Computed values

## Cr3Si-type Nb₃Sb, (110)-plane biaxial strain: +1.2%
DFT-PBEsol results
λ: 0.310
electronic MFP λ_e (T = 300 K): 5.642 nm
measured: unstrained Nb3Sb (A-15, Pm-3n): electron–phonon coupling constant 0.3 (average over Fermi surface, heat capacity)

## ordered LiMg₀.₅Cd₀.₅ (Fm3̄m, No. 225)
DFT-PBEsol results
λ: 0.392
electronic MFP λ_e (T = 300 K): 12.44 nm

## ZrGe (Cmcm)
DFT-PBEsol results
λ: 0.199
electronic MFP λ_e (T = 300 K): 13.07 nm

## HfV4W (F-43m)
DFT-r2SCAN results
remark: doubtful
λ: 1.779
electronic MFP λ_e (T = 300 K): 1.179 nm

## rock-salt ZrN (Fm-3m)
DFT-r2SCAN results
λ: 0.839
electronic MFP λ_e (T = 300 K): 4.785 nm
measured: electron–phonon coupling constant 0.67

## Ag3Al (Pmm2), on the lattice of Ag3In
DFT-r2SCAN results
remark: doubtful: the cells may differ in a second way, such as a distortion that only some of them made, so their differences needn't come from the stated change
λ: 0.542
electronic MFP λ_e (T = 300 K): 10.38 nm

## SiSr₂Zn (Amm2, No. 38)
DFT-PBEsol results
remark: doubtful
λ: 0.374
electronic MFP λ_e (T = 300 K): 3.487 nm

## N₄NbTiW₂ (Pmm2, No. 25)
DFT-r2SCAN results
λ: 0.666
electronic MFP λ_e (T = 300 K): 3.488 nm

## IrRhRuTa (Pmmm, No. 47)
DFT-r2SCAN results
λ: 0.375
electronic MFP λ_e (T = 300 K): 9.941 nm

## NbTi (Imma, No. 74)
DFT-PBEsol results
remark: doubtful
λ: 1.433
electronic MFP λ_e (T = 300 K): 1.334 nm
measured: NbTi (alloy, Im-3m): electron–phonon coupling constant 0.888 (by McMillan's formula, McMillan formula)

## hcp titanium, ε_[11̄00] = -0.8%, uniaxial
DFT-PBEsol results
λ: 0.597
electronic MFP λ_e (T = 300 K): 2.663 nm
measured: unstrained Ti (P63/mmc): electron–phonon coupling constant 0.38 (by McMillan's formula, from Tc and Debye temperature, mu* = 0.13)

## CaY₃ (Pmm2, No. 25)
DFT-PBEsol results
λ: 0.600
electronic MFP λ_e (T = 300 K): 1.709 nm

## B2 LaMg (Pm3̄m, No. 221)
DFT-r2SCAN results
λ: 0.632
electronic MFP λ_e (T = 300 K): 2.903 nm

## ordered Ga₀.₂₅Al₀.₇₅ (Cmmm, No. 65)
DFT-PBEsol results
λ: 0.572
electronic MFP λ_e (T = 300 K): 14.09 nm

## Mo₂RuTi (Immm, No. 71), at the lattice parameters of TiV₂Ru
DFT-r2SCAN results
λ: 0.438
electronic MFP λ_e (T = 300 K): 10.17 nm

## Ge₂NbSi₄Ti₂ (C222, No. 21)
DFT-r2SCAN results
λ: 0.267
electronic MFP λ_e (T = 300 K): 12.83 nm

## RhZn (Pm-3m), on the lattice of RhAl
DFT-PBEsol results
λ: 0.193
electronic MFP λ_e (T = 300 K): 16.36 nm

## Ti2Pd3 (C2/m)
DFT-r2SCAN results
λ: 0.717
electronic MFP λ_e (T = 300 K): 2.177 nm

## La2In3Sn (Cm)
DFT-r2SCAN results
λ: 0.634
electronic MFP λ_e (T = 300 K): 4.599 nm

## NVW (C2/m, No. 12)
DFT-r2SCAN results
λ: 0.580
electronic MFP λ_e (T = 300 K): 2.992 nm

## AuCu₂Zr (Pmm2, No. 25), at the lattice parameters of ZrAuAg₂
DFT-r2SCAN results
λ: 0.822
electronic MFP λ_e (T = 300 K): 2.968 nm

## GeV (P2₁3, No. 198)
DFT-r2SCAN results
λ: 0.339
electronic MFP λ_e (T = 300 K): 5.140 nm

## Ge₄MoTi (C2/m, No. 12)
DFT-PBEsol results
λ: 0.269
electronic MFP λ_e (T = 300 K): 10.27 nm

## GaScSiZn (Pmmm, No. 47)
DFT-r2SCAN results
λ: 0.575
electronic MFP λ_e (T = 300 K): 7.323 nm

## Ba₂Sb (Fm3̄m, No. 225)
DFT-PBEsol results
remark: doubtful: two programs disagree under PBEsol
λ: 0.299

## RuNi3Si8 (Pm-3m)
DFT-r2SCAN results
λ: 0.280
electronic MFP λ_e (T = 300 K): 14.00 nm

## W2Ru3Ag3 (Amm2), on the lattice of W2Ru3Ir3
DFT-r2SCAN results
λ: 0.333
electronic MFP λ_e (T = 300 K): 4.888 nm

## Al₂NiPt (Fm3̄m, No. 225)
DFT-r2SCAN results
λ: 0.553
electronic MFP λ_e (T = 300 K): 13.55 nm

## AlNb₆W (Cmmm, No. 65)
DFT-r2SCAN results
λ: 0.519
electronic MFP λ_e (T = 300 K): 4.168 nm

## Hf4CN3 (Cmmm)
DFT-r2SCAN results
λ: 0.593
electronic MFP λ_e (T = 300 K): 7.017 nm

## TaTiSi (Fmmm), on the lattice of HfTiSi
DFT-r2SCAN results
λ: 0.414
electronic MFP λ_e (T = 300 K): 3.697 nm

## CuYZn (Cmcm, No. 63), at the lattice parameters of YPdZn
DFT-PBEsol results
λ: 0.526
electronic MFP λ_e (T = 300 K): 4.731 nm